{"formula": "KNbWO6", "sg": "P2, monoclinic", "xc": "r²SCAN+U", "volume per atom [Å³ per atom]": 13.5}
{"formula": "Y2Cu2O5", "sg": "P-62m", "xc": "r²SCAN+U", "enthalpy of formation [eV per atom]": -2.50, "observed": "Y2Cu2O5 (Pna21): formation enthalpy -2210 kJ/mol (powder, 298.15 K)"}
{"formula": "ReSiB3As4", "sg": "P3m1, trigonal", "xc": "r2SCAN", "bulk modulus K [GPa]": 142}
{"formula": "Li2Cu5Zn5", "sg": "P3m1, trigonal", "xc": "r²SCAN, from the optical spectrum", "plasma frequency ω_p of the free electrons [eV]": 8.07}